Computed values

Calculations on FeCoNi (C2/m) with MEAM (force field) yield a B0 of 200 GPa. In the lab, FeCoNi (alloy, Fm-3m) shows a bulk modulus of 177 GPa (from single-crystal sound velocities).

With DFT (PBEsol), we obtain for AlIn3P4 (P-43m) a B0 of 73 GPa.

Calculations on Au4O3S3 (C2) with MACE-MPA-0 (machine-learned potential) yield a B0 of 45 GPa.

With MACE-MPA-0 (machine-learned potential), we obtain for La2AgCuSi2 (P-6m2) a B0 of 59 GPa.